Computed values

AuCu$_7$O$_4$ (P2/m) | MACE-MPA-0+D3(BJ) (machine-learned potential) | formation energy from the elements -0.35 eV atom⁻¹
Ba$_2$TiSnO$_6$ (P4/mmm), uniaxially strained by +1.5% along [110] | r2SCAN | strain energy E$_s$ 2.337 meV per atom | tension-positive uniaxial stress 3.976 GPa
Ca$_2$TiSiO$_6$ (P4/mmm) | PBEsol | Voigt–Reuss–Hill shear modulus 132.0 GPa | VRH Young's modulus 325.3 GPa | C$_{11}$ 365.2 GPa | C$_{12}$ 117.5 GPa | C$_{13}$ 117.8 GPa [observed: Ca2TiSiO6 (Fm-3m): shear modulus 109 GPa (ultrasonic interferometry)]
2H-CuInO$_2$ (P6$_3$/mmc), uniaxially strained by +3% along [0001] | PET-OMAD-S (machine-learned potential) | strain energy E$_s$ 9.339 meV per atom | tension-positive uniaxial stress 7.305 GPa